Simulation summary

MgCdTe2 [R3m] | PET-MAD-S 1.6 (machine-learned potential) | volume 34.4 Å³ per atom
MgSnAs2 [Ima2] | PBEsol | volume 22.5 Å³ per atom
Au3Pd2Cu2Al2 [P3m1], uniaxial strain ε = +1.5% along [0001] | SevenNet-0 (machine-learned potential) | volume 15.4 Å³ per atom
In3Ga3NAs5 [Pm], -0.8% uniaxial strain along [001] | LDA | volume 22.4 Å³ per atom
ordered Si0.5Ge0.25Sn0.25 [R3m], uniaxial strain ε = +0.8% along [1-100] | PBEsol | volume 24.3 Å³ per atom
Li2NbBiO6 [R-3] | AM05 | volume 11.6 Å³ per atom
ordered Ga0.5Al0.5N [P3m1], at 7.5 GPa | PET-OMat-S (machine-learned potential) | volume 10.8 Å³ per atom
ordered Ge0.25Si0.75 [P-4m2], -1.5% biaxial strain parallel to (001) | PET-OMat-S (machine-learned potential) | volume 20.7 Å³ per atom
anti-K2NiF4-type Ba4Sb2O | MACE-MPA-0 (machine-learned potential) | volume 37.2 Å³ per atom; vs lab value: volume 33.55 Å³/atom (diffraction)
Cd2SiO4 [I4/mmm] | MACE-MPA-0 (machine-learned potential) | volume 10.9 Å³ per atom
Sn2O [P-3m1] | MACE-MPA-0 (machine-learned potential) | volume 20.3 Å³ per atom
rock-salt HfC [Fm-3m] | PBE | volume 12.5 Å³ per atom
AuLaH4 [Cmmm], at 4.5 GPa | LDA | volume 11.1 Å³ per atom
ordered In0.5Ga1.5O3 [Cm] | PBE | volume 11.8 Å³ per atom
PbSnSSe [R3m], -0.8% biaxial strain parallel to (0001) | PBE+SOC | volume 27.1 Å³ per atom
ZrTa2NbN4 [Cmmm], at 3 GPa | PBE | volume 11.0 Å³ per atom
Sr2CP2Cl2 [C2/m], -3% biaxial strain parallel to (001) | PBE | volume 27.0 Å³ per atom
Ca2SnPI3 [P4/mmm] | PBEsol | volume 32.7 Å³ per atom
WReS4 [P-6m2] | PBE+D3(BJ) | volume 17.2 Å³ per atom
Mg [Im-3m] | AM05 | volume 22.4 Å³ per atom; vs lab value: Mg (P63/mmc): volume 23.79 Å³/atom (diffraction)
NaCl-type LaSb | AM05 | volume 33.8 Å³ per atom; vs lab value: volume 34.17 Å³/atom (diffraction)
B2 TiZn [Pm-3m] | PET-OMat-S (machine-learned potential) | volume 15.6 Å³ per atom
Tl2LiSbI6 [Fm-3m] | PBEsol | volume 38.5 Å³ per atom
LuV4Sn2 [Pnnm] | PBE | volume 18.8 Å³ per atom
CoFe [Cmmm] | MACE-MPA-0 (machine-learned potential) | volume 11.6 Å³ per atom; vs lab value: CoFe (Pm-3m): volume 11.66 Å³/atom (diffraction)
rock-salt SnSe | r²SCAN | volume 27.2 Å³ per atom; vs lab value: volume 27.27 Å³/atom (diffraction)
ordered InTe0.5Se0.25S0.25 [Cm], -0.75% biaxial strain parallel to (100) | PBE | volume 30.8 Å³ per atom
fcc Ir [Fm-3m], at 5 GPa | PET-OMAD-S (machine-learned potential) | volume 13.9 Å³ per atom; vs lab value: Ir (Fm-3m) at ambient pressure: volume 14.15 Å³/atom (diffraction)
CoNiGeSi [Pmn21], uniaxial strain ε = -2.25% along [100] | PBE | volume 12.6 Å³ per atom
L12 Fe3Ni [Pm-3m] | MACE-MPA-0 (machine-learned potential) | volume 11.6 Å³ per atom
ordered In0.5Ga0.5As [P3m1], +1.5% biaxial strain parallel to (11-20) | PET-MAD-S 1.6 (machine-learned potential) | volume 26.2 Å³ per atom
ordered Cd0.5Zn0.5MnTe2 [R3m], uniaxial strain ε = +0.8% along [11-20] | SevenNet-l3i5 (machine-learned potential) | volume 32.5 Å³ per atom